{"compound": "orthorhombic TaWN₂", "space_group": "Imm2, no. 44", "system": "neutral Ta vacancy, 32-atom simulation cell, with respect to the elemental phases", "method": "DFT (LDA)", "remark": "doubtful: it includes the strain energy of another functional's geometry", "formation energy [eV]": 0.8}
{"compound": "yttrium arsenide (YAs)", "system": "thin (001)-oriented layer, ca. 12 Å thick, outermost yttrium exchanged for scandium", "method": "DFT (PBE)", "calculated band gap [eV]": 0.0}
{"compound": "Fe2CoMn", "space_group": "P4/mmm", "system": "(110) surface, 3.9 Å film", "method": "DFT (PBE)", "remark": "doubtful: it includes the strain energy of another functional's geometry", "E_surf [J/m2]": 2.5}
{"compound": "trigonal ordered Sc₀.₅Ga₀.₅N", "space_group": "P3m1, no. 156", "system": "(112̄0) slab, 6.7 Å thick", "method": "DFT (PBEsol)", "VBM depth below vacuum [eV]": 4.5}
{"compound": "monoclinic Ga₃As₂Sb", "space_group": "Cc, no. 9", "system": "(0 1 0) slab, 10.7 Å thick", "method": "HSE06@PBE", "calculated direct gap Eg,dir [eV]": 1.398}
{"compound": "tetragonal Sr₂Ca₂AsPBr₂", "space_group": "I4/mmm, no. 139", "method": "DFT (PBEsol)", "remark": "doubtful", "polycrystalline shear modulus in the Voigt-Reuss-Hill approximation [GPa]": 23.95, "modulus of elasticity (Hill average) [GPa]": 60.30, "VRH Poisson's ratio": 0.259, "longitudinal wave velocity of the polycrystalline aggregate [km s⁻¹]": 4.354, "polycrystalline shear wave velocity [km s⁻¹]": 2.483, "Debye temperature derived from elastic moduli [K]": 271.1}
{"compound": "gamma-TiCu", "space_group": "P4/nmm, no. 129", "system": "(0 0 1) slab, 17.5 Å thick", "method": "DFT (LDA)", "E_surf [J/m2]": 3.1}
{"compound": "Th2Zn17-type Th₂Co₁₇", "system": "neutral Th vacancy, Co-rich environment, 38 atoms per supercell", "method": "DFT (PBEsol)", "formation energy [eV]": 4.5}
{"compound": "monoclinic ordered WS₀.₅Se₁.₅", "space_group": "P2/m, no. 10", "system": "nanosheet, 2-layer-thick film", "method": "PBE+D3(BJ)", "CBM depth below vacuum [eV]": 3.9}
{"compound": "rhombohedral Hf₅C₂N₃", "space_group": "R3̄m, no. 166", "system": "(1 0 0) slab, 5.6 Å thick", "method": "DFT (PBE)", "average nearest-neighbour interatomic distance [Å]": 2.072, "separation of the film's two opposite outermost atomic planes [Å]": 4.638, "smallest interatomic separation [Å]": 2.013}
{"compound": "zinc blende gallium arsenide", "space_group": "F4̄3m, no. 216", "system": "(1 1 0) slab, 18.3 Å thick", "method": "DFT (PBE)", "CBM depth below vacuum [eV]": 4.2, "measured": "electron affinity = 4.07 eV (single crystal, (110) face, photoelectric threshold minus gap)"}
{"compound": "rhombohedral MgInAlO₄", "space_group": "R3m, no. 160", "system": "neutral In vacancy, 28-atom simulation cell, with respect to the elemental phases", "method": "revPBE", "remark": "doubtful: it includes the strain energy of another functional's geometry", "formation energy [eV]": 8.1}
{"compound": "rhombohedral CuInSSe", "space_group": "R3m, no. 160", "method": "PET-MAD-S 1.6 (machine-learned potential)", "polycrystalline shear modulus in the Voigt-Reuss-Hill approximation [GPa]": 19.81, "modulus of elasticity (Hill average) [GPa]": 53.17, "elastic constant C11 [GPa]": 103.7, "elastic constant C12 [GPa]": 46.21, "elastic constant C13 [GPa]": 27.61, "elastic constant C33 [GPa]": 97.18}
{"compound": "NbWTeS₃", "system": "nanosheet", "method": "DFT (PBEsol)", "remark": "doubtful", "WF [eV]": 5.7}
{"compound": "cubic cadmium oxide (CdO)", "space_group": "Fm3̄m, no. 225", "system": "neutral Cd vacancy, supercell of 32 atoms", "method": "DFT (PBE)", "M_tot per cell [Bohr magnetons]": 2.075, "maximum local spin moment [Bohr magnetons]": 0.136}
{"compound": "rhombohedral aluminum carbide", "system": "+1.5% biaxial strain in the (0001) plane", "method": "WC", "calculated widest DOS gap near the Fermi level EF [eV]": 1.266, "calculated energy separation between the highest filled and lowest empty states [eV]": 1.266, "measured": "unstrained Al4C3 (R-3m): band gap = 3.0 eV (approximate value)"}
{"compound": "tetradymite-type Bi₂Se₂Te", "method": "DFT (r2SCAN)", "calculated widest DOS gap near the Fermi level EF [eV]": 0.842, "calculated energy separation between the highest filled and lowest empty states [eV]": 0.842, "measured": "Bi2Se2Te (alloy, R-3m): band gap = 0.25 eV (ARPES at 10-80 K)"}
{"compound": "L12 TiNi3", "space_group": "Pm-3m", "system": "(111) surface, 6.2 Å film", "method": "DFT (r2SCAN)", "WF [eV]": 4.9}
{"compound": "TiTaCN", "space_group": "R3m", "system": "(11-20) surface, 6.1 Å film", "method": "DFT (r2SCAN)", "remark": "doubtful", "average DOS within approximately ±0.2 eV of the Fermi level [states/eV per atom]": 0.401}
{"compound": "triclinic Hf₂ZrSi₃N₈", "space_group": "P1, no. 1", "method": "DFT (PBEsol)", "average electron effective mass [m0]": 1.02}
{"compound": "hexagonal La₂Si₃O₉", "space_group": "P6₃/m, no. 176", "system": "Al replacing Si, 1 out of 6", "method": "MACE-MPA-0 (machine-learned potential)", "substitution energy [eV]": 1.4}
{"compound": "NaLiAl2Se4", "space_group": "C2221", "system": "(100) surface, 9.1 Å film", "method": "DFT (PBEsol)", "E_surf [J/m2]": 0.9}
{"compound": "CuAl2-type iron digermanide", "system": "(1 0 1) slab, 7.5 Å thick", "method": "DFT (PBEsol)", "remark": "not the ground state", "magnetic moment [μB per atom]": 0.4}
{"compound": "monoclinic ordered ZnSe₀.₅Te₀.₅", "space_group": "P2, no. 3", "system": "P replacing Se (site 1 of 2), 1 out of 6", "method": "DFT (PBEsol)", "lattice parameter a [Å]": 7.123, "b lattice parameter [Å]": 4.113, "unit-cell parameter c [Å]": 9.126, "mean distance between the dopant and its 4 nearest neighbours [Å]": 2.325, "relative change in mean atomic volume [%]": -1.287}
{"compound": "orthorhombic Co₃NiCu", "space_group": "Imm2, no. 44", "method": "DFT (PBE)", "calculated band gap [eV]": 0.0}
{"compound": "orthorhombic NbMo", "space_group": "Cmmm, no. 65", "system": "(1 0 0) slab, 6.4 Å thick", "method": "AM05", "average DOS within approximately ±0.2 eV of the Fermi level [states/eV per atom]": 1.875}
{"compound": "cadmium selenide (CdSe)", "system": "thin (110)-oriented layer, ca. 8 Å thick, outermost selenium exchanged for sulfur", "method": "DFT (PBEsol)", "average nearest-neighbour interatomic distance [Å]": 2.573, "thickness excluding van der Waals radii [Å]": 5.938, "nearest-neighbour distance from a substitution site to the rest of the slab [Å]": 2.529}
{"compound": "cubic KNaSbNbO₆", "space_group": "F4̄3m, no. 216", "method": "DFT (PBE)", "remark": "doubtful: the cell and its end members may not have kept one structure", "E_mix (ref. K₂SbNbO₆ and Na₂SbNbO₆, both Fm3̄m) [meV/atom]": 2.843}
{"compound": "cubic Cs₃AgCl₄", "space_group": "Pm3̄m, no. 221", "method": "PBE+D3(BJ)", "calculated band gap [eV]": 1.8}
{"compound": "rhombohedral ordered In₁.₅Al₀.₅O₃", "space_group": "R3, no. 146", "system": "Cd replacing In (site 1 of 3), 1 out of 12", "method": "PW91", "remark": "doubtful: a missing or small moment may come from starting with too little spin, or none", "M_tot per cell [Bohr magnetons]": 0.000, "maximum local spin moment [Bohr magnetons]": 0.000}
{"compound": "chalcopyrite AgGaSe2", "space_group": "I-42d", "system": "(110) surface, 8.6 Å film", "method": "PBEsol+D3(BJ)", "remark": "doubtful: it includes the strain energy of another functional's geometry", "E_surf [J/m2]": 0.6}
{"compound": "rhombohedral YSc₂AlN₄", "space_group": "R3m, no. 160", "system": "(112̄0) slab, 8.0 Å thick", "method": "DFT (PBE)", "calculated direct gap Eg,dir [eV]": 1.757}